When Y₂C₃N₆ (space group R-3c) is calculated with r2SCAN meta-GGA, the lattice thermal conductivity along a at 300 K by the Boltzmann equation in r2SCAN is 2.46 W/(m K), the lattice thermal conductivity along b at 300 K by the Boltzmann equation in r2SCAN is 2.46 W/(m K), the lattice thermal conductivity along c at 300 K by the Boltzmann equation in r2SCAN is 3.92 W/(m K), the free path beyond which half of the heat is carried at 300 K by the Boltzmann equation in r2SCAN is 18.2 nm, the mean lattice thermal conductivity with one isotope of each element at 300 K by the Boltzmann equation in r2SCAN is 2.95 W/(m K) and the share of the heat-carrying phonons' scattering that is by four-phonon collisions at 300 K by the Boltzmann equation in r2SCAN is 42.0 %.
We ran r2SCAN meta-GGA on the Ir₂Co₅(112) surface (space group C2/m) and found that its work function is 5.18 eV.
Experimentally, Cd0.8Zn0.2O (alloy, Fm-3m) has an optical gap of 2.52 eV (film, Optical gap). When Cd4ZnO5 (space group R3m) is calculated with HSE06 hybrid DFT, the calculated band gap is 1.08 eV.
When the Sc₃As₂S(103) surface (space group Immm) is calculated with r2SCAN+rVV10, the work function is 3.49 eV.
When In₂Mg₃Se₆ (space group C2/m) is calculated with r2SCAN meta-GGA, the formation energy is -1.05 eV/atom.
We ran r2SCAN meta-GGA on Sc₂Si (space group Cmcm) and found that its volume is 20.5 Å³/atom.
We ran DD-r2SCANH with spin-orbit coupling on Sr₃Ge₂Sb₄ (space group P2₁/c) and found that its calculated band gap is 0.95 eV.
When Al₂SiTe (space group I-42d) is calculated with r2SCAN meta-GGA, the formation energy is -0.20 eV/atom.
When NaCuSe2 (space group Pnnm) (temperature: 600, bands: hse06, carriers: holes, doping: 19) is calculated with perturbation theory (r2SCAN), the electronic permittivity, as AMSET was given it is 11.5.
We ran r2SCAN meta-GGA on BiMnS2Cl (space group Pnma) and found that its shear modulus is 25 GPa and its Young's modulus is 62 GPa.
When LaPdIn5 (space group P4/mmm) is calculated with r2SCAN+rVV10, the density is 8.00 g/cm³, the energy above competing phases is -3 meV/atom, the cohesive energy is 3.70 eV/atom and the states at Fermi level is 0.41 per eV per atom.
When NiCsAsO₄ (space group R-3) is calculated with r2SCAN+U, the free path beyond which half of the heat is carried at 300 K by the Boltzmann equation in r2SCAN+U is 49.2 nm and the share of the heat-carrying phonons' scattering that is by four-phonon collisions at 300 K by the Boltzmann equation in r2SCAN+U is 4.8 %.
When LaBaF₅ (space group C2/c) is calculated with r2SCAN meta-GGA, the formation energy is -4.35 eV/atom.
We ran r2SCAN meta-GGA on CaTeO₄ (space group Pbcn) and found that its lattice thermal conductivity in its best direction at 300 K by the Boltzmann equation in r2SCAN is 7.74 W/(m K).
When tilasite (CaMgAsO₄F) (temperature: 300) is calculated with HSE06 hybrid DFT, the lattice thermal conductivity in its best direction at 300 K by the Boltzmann equation in HSE06 is 2.37 W/(m K), the mean lattice thermal conductivity with one isotope of each element at 300 K by the Boltzmann equation in HSE06 is 2.10 W/(m K), the share of the heat-carrying phonons' scattering that is by four-phonon collisions at 300 K by the Boltzmann equation in HSE06 is 17.6 %, the free path beyond which half of the heat is carried at 300 K by the Boltzmann equation in HSE06 is 2.6 nm, the lattice thermal conductivity along a at 300 K by the Boltzmann equation in HSE06 is 2.22 W/(m K) and the lattice thermal conductivity along b at 300 K by the Boltzmann equation in HSE06 is 2.01 W/(m K).
When SnHgAs₂ (space group I-42d) (temperature: 300, grain: 20) is calculated with DFT (PBEsol) (remark: without scattering by electrons), the lattice thermal conductivity in its best direction at 300 K by the Boltzmann equation in PBEsol is 1.44 W/(m K), the mean lattice thermal conductivity with one isotope of each element at 300 K by the Boltzmann equation in PBEsol is 1.43 W/(m K), the lattice thermal conductivity along a at 300 K by the Boltzmann equation in PBEsol is 1.44 W/(m K), the lattice thermal conductivity along b at 300 K by the Boltzmann equation in PBEsol is 1.44 W/(m K) and the lattice thermal conductivity along c at 300 K by the Boltzmann equation in PBEsol is 1.40 W/(m K).
When TiHfCN (space group R3m) is calculated with time-dependent r2SCAN, the main peak of electron energy loss by TDDFT is 23.6 eV.
When Zn₇MgO₈ (space group P3m1) is calculated with r2SCAN+rVV10, the volume is 11.7 Å³/atom.
When Cu₂BS₃ (space group Cmc2₁) is calculated with r2SCAN meta-GGA, the volume is 15.2 Å³/atom.
When TaGe (space group P2₁3) is calculated with the bands' velocities (r2SCAN, with PBEsol's spin-orbit correction), the plasma energy in r2SCAN, with any correction for spin-orbit coupling is 4.12 eV.
Experimentally, Mg2Si (Fm-3m) has a volume of 21.34 Å³/atom (diffraction). We ran r2SCAN meta-GGA on antifluorite Mg₂Si and found that its volume is 21.2 Å³/atom.
We ran r2SCAN meta-GGA on the (110) surface of CsGaS2-mC16 (space group C2/c) and found that its surface energy is 0.13 J/m2.
When BaGe (space group Cmcm) is calculated with r2SCAN meta-GGA, the density is 5.27 g/cm³, the energy above competing phases is -30 meV/atom, the cohesive energy is 3.67 eV/atom and the states at Fermi level is 0.23 per eV per atom.
We ran Boltzmann equation in r2SCAN, with Mo's mass set to 24.3 on Mg3MoN4 (space group Pmn21) (temperature: 300, mass of: Mo, mass: 24.3) and found that its mean lattice thermal conductivity at 300 K by the Boltzmann equation in r2SCAN, with one element's mass changed is 40.62 W/(m K), its lattice thermal conductivity in its best direction at 300 K by the Boltzmann equation in r2SCAN, with one element's mass changed is 43.33 W/(m K), its lattice thermal conductivity in its worst direction at 300 K by the Boltzmann equation in r2SCAN, with one element's mass changed is 37.27 W/(m K), its ratio of the best direction's lattice thermal conductivity to the worst's at 300 K by the Boltzmann equation in r2SCAN, with one element's mass changed is 1.16, its mean lattice thermal conductivity with one isotope of each element at 300 K by the Boltzmann equation in r2SCAN, with one element's mass changed is 43.01 W/(m K) and its mean width of the phonons, as a share of their frequency, at 300 K by the Boltzmann equation in r2SCAN, with one element's mass changed is 0.57 %.
We ran r2SCAN meta-GGA on the MoN(20-21) surface (space group P6₃/mmc) and found that its surface energy is 2.20 J/m2.
When GaY₃O₆ (space group Cmc2₁) is calculated with r2SCAN+rVV10 (remark: without LO-TO splitting), the highest zone-center phonon frequency is 679 cm-1.
When fergusonite LuNbO4 (space group C2/c) is calculated with G0W0 with spin-orbit coupling, the calculated band gap is 5.78 eV.
When W₂HfO₈ (space group C2/c) is calculated with HSE06 hybrid DFT, the calculated band gap is 4.79 eV.
When Hg₂Mg₃Se₅ (space group I-4m2) is calculated with r2SCAN meta-GGA, the formation energy is -0.98 eV/atom.
When TiYB₄ (space group P6/mmm) is calculated with r2SCAN meta-GGA, the formation energy is -0.84 eV/atom.
We ran r2SCAN+rVV10 on AlMg₂CuTe₄ (space group I-42m) and found that its density is 4.48 g/cm³, its energy above competing phases is 26 meV/atom and its cohesive energy is 3.38 eV/atom.
Measurements on Mn5SiC (Cmc21) find a density of 6.67 g/cm³ (X-ray density, X-ray diffraction). When Mn₅SiC (space group Cmcm) is calculated with r2SCAN meta-GGA, the density is 6.69 g/cm³, the energy above competing phases is 15 meV/atom, the cohesive energy is 4.24 eV/atom and the states at Fermi level is 0.56 per eV per atom.